Calculated properties

At the hybrid DFT (HSE06) level, Ga$_{4}$InHgSe$_{8}$ (P-42m) shows a density of states within about 0.4 eV of the Fermi level of 0.237 states/eV per atom.
According to DFT (r2SCAN), C$_{10}$H$_{8}$Cl$_{2}$CuI$_{2}$N$_{2}$ (P-1) (+1% uniaxial strain parallel to [100]) (remark: doubtful: the result may have an error that comes from the set-up or the analysis) has an electron effective mass of 4.30 m_e.
According to DFT (r2SCAN), silicon dioxide (Cc) has a volume of 15.1 Å³/atom. In the lab, it shows a volume of 14.65 Å³/atom (diffraction).
According to DFT (PBEsol), CdAu$_{2}$SiS$_{4}$ (I-42m) (remark: doubtful: the gap is so narrow that the bands may be crossed or inverted) has a calculated smallest direct gap of 0.076 eV.
According to MS2, AgGaTe2 (P3m1) has a density of states within about 0.2 eV of the Fermi level of 0.390 states/eV per atom and a mean Fermi velocity of 4.785 10⁵ m/s.
According to PET-OMAD-S (machine-learned potential), AlIn$_{3}$P$_{3}$Sb (Pm) has a lowest optical phonon at the zone centre (negative if imaginary) of 34.82 cm⁻¹.
At the DFT (PBEsol) level, potassium nickel trichloride (Pm-3m) (remark: not the ground state; doubtful) shows a density of states within about 0.2 eV of the Fermi level of 0.303 states/eV per atom, a shear modulus (Hill average) of 27.36 GPa, a Young's modulus (Hill average) of 70.01 GPa, an elastic constant C11 of 92.78 GPa, an elastic constant C12 of 32.96 GPa and an elastic constant C44 of 25.78 GPa.
According to DFT (PBEsol), MoTiN$_{2}$ (P6$_{3}$/mmc) ([1-100]–[0001] shear strain: +1.5%) has a calculated band gap of 0.00 eV.
According to MACE-MPA-0 (machine-learned potential), MoTi$_{2}$CrN$_{4}$ (R3m) has a volume of 9.5 Å³/atom.
At the optB88-vdW level, Pb4MgS2Se3 (R-3m) shows a formation energy of -0.80 eV/atom.
According to BEEF-vdW, Ti$_{3}$Si$_{4}$C$_{7}$ (R3m) has a median energy of the optical transitions of 3.759 eV.
At the HLE17 level, CIN (Pmmn) shows an electron effective mass of 1.12 m_e.